{"formula": "Nb2WMo3", "sg": "Cmmm", "xc": "PET-OMAD-S (machine-learned potential)", "compression modulus [GPa]": 227}
{"formula": "wurtzite GaN", "sg": "P63mc", "xc": "PET-MAD-S 1.6 (machine-learned potential)", "c44 [GPa]": 93.81, "Poisson's ratio (Voigt–Reuss–Hill average)": 0.257, "speed of sound (longitudinal, polycrystalline) [km/s]": 7.395, "S-wave velocity of the polycrystalline material [km/s]": 4.229, "Θ_D (elastic) [K]": 622.1, "measured": "C44 101 GPa (wurtzite), Poisson's ratio 0.23 (biaxial strain, survey of literature data, x-ray lattice strain), longitudinal speed of sound 7.799 km/s (single crystal, average of measured single-crystal elastic constants), transverse speed of sound 4.44 km/s (from the single-crystal elastic constants), Debye temperature 600 K (wurtzite)"}
{"formula": "Co2PtPdSi2", "sg": "P4mm", "case": "Fe substituting for Co, 25% Fe", "xc": "DFT (LDA)", "electronic density of states near the Fermi level (within about 0.4 eV) [states/eV per atom]": 0.686, "spin polarisation near the Fermi level [%]": -48.84, "total spin moment per cell [μ_B]": 3.345, "maximum local spin moment [μ_B]": 2.015}
{"formula": "CrB-type MnB", "xc": "TASK", "electronic density of states near the Fermi level (within about 0.4 eV) [states/eV per atom]": 0.351, "spin polarisation near the Fermi level [%]": -0.67, "maximum local spin moment [μ_B]": 2.625}
{"formula": "MgCoZn12", "sg": "C2/m, no. 12", "xc": "DFT (PBEsol)", "theoretical energy band gap [eV]": 0.00}
{"formula": "Mg3Cd4S4Se3", "sg": "P1, no. 1", "xc": "GW (G0W0@r2SCAN)", "theoretical largest spacing between adjacent energy levels near the Fermi level [eV]": 2.576, "theoretical ε(lowest unoccupied) − ε(highest occupied) [eV]": 2.576}
{"formula": "PtCu8(001) surface", "sg": "I4/mmm, no. 139", "case": "7.3 Å film", "xc": "hybrid DFT (HSE06)", "remark": "doubtful", "WF [eV]": 4.48}
{"formula": "Na4AgI5", "sg": "R-3m, no. 166", "xc": "DFT (PBEsol)", "remark": "without LO-TO splitting", "highest phonon wavenumber at q = 0 (without LO–TO splitting) [cm^-1]": 178}